Simulation summary

Crystal & Symmetry & Method & Calculated band gap [eV] & measured \\
\hline
ScTiO3 & Pnma & DFT-HSE06 & 2.05 & - \\
B5 Co2 Fe3 O15 & C2/c & r²SCAN+U & 1.46 & - \\
Al2 Mg1 N4 Si1 & Pmn21 & DFT-HSE06 & 5.68 & - \\
C7 Ti3 W4 & P3m1 & DFT-r2SCAN & 0.00 & - \\
O7 Pa2 Sr2 & Fd-3m & r²SCAN+rVV10 & 1.61 & - \\
Al2 Ca1 Li2 Mg1 N4 & P1 & DD-r²SCANH & 5.15 & - \\
K2 Se4 Zn3 & Ibam & DFT-HSE06 & 2.94 & K2 Se4 Zn3 (P2/c): band gap 2.97 eV (powder, diffuse reflectance) \\
O13 Y2 Zr5 & P1 & DFT-HSE06 & 5.54 & - \\